crystal; symmetry; case; theory; remark; result; measured
trigonal HgMg₅S₆; #156; -; r²SCAN; -; ΔHf -1.41 eV per atom; -
tetragonal Ruddlesden-Popper Hf₂Sr₃O₇; #139; at 4.5 GPa; r²SCAN; -; harmonic average of the effective mass of holes over crystal directions 1.372 m0; -
tetragonal AlMnLa₂O₆; #123; -; GGA-PBEsol; -; "lattice parameter a 3.815 Å; lattice constant c 7.569 Å; mass density 6.868 g cm⁻³; avg. NN distance rNN 2.049 Å; shortest Mn–neighbor distance in the first coordination shell 1.908 Å; longest Mn–neighbour distance in the first coordination sphere 1.923 Å"; -
MgScAlO4; R3m; +1.6% uniaxial strain along [11-20]; SevenNet-l3i5 (machine-learned potential); -; "ΔE vs. the undeformed cell 1.506 meV per atom; uniaxial stress (tension positive) 2.708 GPa"; -
tetragonal PbZrBa₂O₆; #123; -; LDA; -; "wavenumber of the lowest-lying optical phonon at the Brillouin zone centre (negative if imaginary) -33.77 cm^-1; ⟨ε∞⟩ 5.232; static refractive index n(0) averaged over directions 2.287"; -
VPO5; P4/n; -; PET-OMat-S+D3(BJ) (machine-learned potential); -; total energy with respect to the C2/c structure -45.66 meV per atom; -
monoclinic antimony(III) telluride; #12; -; r2SCAN+D3(BJ); -; "lattice parameter a 15.44 Å; lattice constant b 4.243 Å; lattice constant c 10.20 Å; mass density 6.258 g cm⁻³; avg. NN distance rNN 2.846 Å; β (conventional cell) 95.55 degrees"; Sb2Te3 (rhombohedral, R-3m): density = 6.5 g/cm³
orthorhombic ordered NbAs₀.₂₅P₀.₇₅; #25; -1% biaxial strain in the (001) plane; r²SCAN; -; "lattice parameter a 3.323 Å; lattice constant b 3.340 Å; lattice constant c 11.64 Å; mass density 6.931 g cm⁻³; avg. NN distance rNN 2.540 Å; shortest Nb–neighbor distance in the first coordination shell 2.525 Å"; -
BiTiO3; R3m; -; LDA; -; electronic density of states near the Fermi level (within about 0.4 eV) 0.555 states/eV per atom; -
rhombohedral ordered In₀.₂₅Ga₀.₇₅P; #160; -3% biaxial strain in the (0001) plane; PET-OMAD-S (machine-learned potential); -; average volume per atom 20.5 Å^3/atom; -
triclinic H₁₂CuSnN₂O₆; #2; -; MS2; -; "harmonic average of the effective mass of holes over crystal directions 2.671 m0; largest on-site spin moment 0.688 μB"; -
hexagonal V₂CuAuS₄; #187; -; PET-OMat-S (machine-learned potential); -; ΔHf -0.61 eV per atom; -
monoclinic LuSbPNF₂; #6; +1.6% biaxial strain in the (010) plane; PET-OMat-S (machine-learned potential); -; average volume per atom 18.8 Å^3/atom; -
LaYAl2O6; I-42m; -0.5% uniaxial strain along [001]; SevenNet-l3i5 (machine-learned potential); -; "ΔE vs. the undeformed cell 0.208 meV per atom; uniaxial stress (tension positive) -1.240 GPa"; -
wurtzite zinc(II) oxide; -; -; rigid-ion Morse (force field); -; wavenumber of the lowest-lying optical phonon at the Brillouin zone centre (negative if imaginary) 111.0 cm^-1; -
tetragonal ZnSnSe₂; #140; -; GGA-PBE; -; "lattice parameter a 7.201 Å; lattice constant c 7.088 Å; mass density 6.182 g cm⁻³; avg. NN distance rNN 2.913 Å"; -
monoclinic NiPdCs₄As₄; #12; -; PET-OMat-S (machine-learned potential); -; average volume per atom 34.6 Å^3/atom; -
tetragonal Nb₂Se₅; #139; at 2 GPa; revTPSS; -; electronic density of states near the Fermi level (within about 0.2 eV) 0.486 states/eV per atom; -
Hf3ZrTi2N6; P-1; -; GGA-PBEsol; doubtful: it relaxed to a cell whose proportions differ from the given one's by over 8%; average volume per atom 10.8 Å^3/atom; -
monoclinic InCo₂CuO₄; #12; -1% biaxial strain in the (001) plane; GGA-PBEsol; -; "longest Cu–neighbour distance in the first coordination sphere 2.016 Å; strain along the (001) plane normal 0.936 %"; -
monoclinic MoSeTe; #6; -; LDA; -; electronic density of states near the Fermi level (within about 0.4 eV) 0.352 states/eV per atom; -
half-Heusler CoZrAs; -; -; LDA; -; wavenumber of the lowest-lying optical phonon at the Brillouin zone centre (negative if imaginary) 229.6 cm^-1; -
rhombohedral ordered Si₀.₅Ge₀.₄Sn₀.₁; #160; at 2 GPa; GGA-PBEsol; -; calculated band-gap energy 0.00 eV; -
Cs2IBr; P4/mmm; -; GGA-PBEsol; -; "wavenumber of the lowest-lying optical phonon at the Brillouin zone centre (negative if imaginary) 37.33 cm^-1; ⟨ε∞⟩ 3.354; static refractive index n(0) averaged over directions 1.831; ne − no -0.005"; -
hexagonal manganese bismuth; #194; -0.75% biaxial strain in the (11-20) plane; LDA; -; "lattice parameter a 4.117 Å; lattice constant c 5.461 Å; mass density 10.86 g cm⁻³; avg. NN distance rNN 2.737 Å; shortest Mn–neighbor distance in the first coordination shell 2.731 Å; longest Mn–neighbour distance in the first coordination sphere 2.751 Å"; unstrained MnBi (NiAs type, P63/mmc): a = 4.26, c = 6.08 Å, density = 9040 kg/m³
L21 SnFeCo₂; -; -; LDA; -; largest on-site spin moment 2.695 μB; -
orthorhombic Zr₂SrBaO₆; #38; -; GGA-PBEsol; -; ΔHf -3.38 eV per atom; -
trigonal HgCdSSe; #156; +1.6% uniaxial strain along [0001], other dimensions held; MACE-MPA-0 (machine-learned potential); -; wavenumber of the lowest-lying optical phonon at the Brillouin zone centre (negative if imaginary) 29.63 cm^-1; -
A-type Y2O3; P-3m1; -; GGA-PBE; -; average volume per atom 13.7 Å^3/atom; Y2O3 (Ia-3): volume = 14.90 Å³/atom (295 K, diffraction)
rhombohedral Sn₃Si₄Ge₇; #160; -1.6% biaxial strain in the (0001) plane; GGA-PBE; -; "ΔE vs. the undeformed cell 6.069 meV per atom; mean in-plane normal stress in the tension-positive convention -2.361 GPa"; -
orthorhombic AlGaIn₂SbAs₃; #25; +1% uniaxial strain along [010]; PET-OMAD-S (machine-learned potential); -; "ΔE vs. the undeformed cell 0.578 meV per atom; uniaxial stress (tension positive) 0.702 GPa"; -
orthorhombic BST50; #25; +2.25% uniaxial strain along [100]; CHGNet 0.3.0 (machine-learned potential); -; "ΔE vs. the undeformed cell 3.549 meV per atom; uniaxial stress (tension positive) 3.815 GPa"; -